Computed values

Compound	Symmetry	System	Functional	Remark	Result	expt.
C4H6N6O3	C2/c	at 3 GPa	TASK	doubtful	hole mass (harmonic mean over directions) 3.748 m_e	-
C3H9Br2IS	C2/c, monoclinic	-	r2SCAN	-	volume 16 Å³ per atom	volume = 15.46 Å³/atom (293 K, diffraction)
HfS2Se2Ta	-	sheet	r2SCAN+SOC	-	density of states within about 0.2 eV of the Fermi level 0.347 states/eV per atom	-
MoS6Se2Sn3	Pm, monoclinic	-	rev-vdW-DF2	-	volume 23 Å³ per atom	-
AlC2Ti3 MAX phase	-	-	HSE03	-	computed band gap 0.0 eV	band gap = 0 eV (MAX phase, a metal, no gap)
Zr2FeIr2CoAl2	P-4m2	-	PBEsol	-	lattice constant a 4.354 Å; lattice constant c 6.173 Å; density 10.44 g/cm³; mean distance to the nearest neighbour 2.668 Å; shortest distance from Fe to its first shell of neighbours 2.667 Å; longest distance from Fe to its first shell of neighbours 2.668 Å	-
BeHg4S5	P3m1, trigonal	-	HSE06	doubtful: it includes the strain energy of another functional's geometry	formation energy -0.3 eV per atom	-
Al2PSb	I-42d, tetragonal	uniaxially strained by -0.8% along [100]	HSE06	-	volume 24 Å³ per atom	-
Hf2O8SnZr	P-42m, tetragonal	-	mBEEF	-	volume 11 Å³ per atom	-
Al4Co3Pt	Im-3m, cubic	-	r2SCAN	doubtful	formation energy -0.7 eV per atom	-
AuNdO2	R-3m	-	rMS-RPBEl	doubtful: it includes the strain energy of another functional's geometry	formation energy -1.5 eV per atom	-
BiHf5N4	C2/m, monoclinic	-	PET-OMat-S (machine-learned potential)	-	bulk modulus 167 GPa	-
Ge3SSe5	P31m, trigonal	-	HSE06+D3(BJ)	-	computed smallest direct gap 1.055 eV	-
Ba2Se2Te	I4/mmm, tetragonal	-	PBEsol	-	lowest optical phonon at the zone centre (negative if imaginary) 23.67 cm⁻¹	-
Co2Mn2O8Sr	R-3, rhombohedral	-	PBE+U	-	volume 12 Å³ per atom	-
Se6TaTe2W3	P-6m2, hexagonal	-	HSE06+D3(BJ)	doubtful: it includes the strain energy of another functional's geometry	formation energy -0.5 eV per atom	-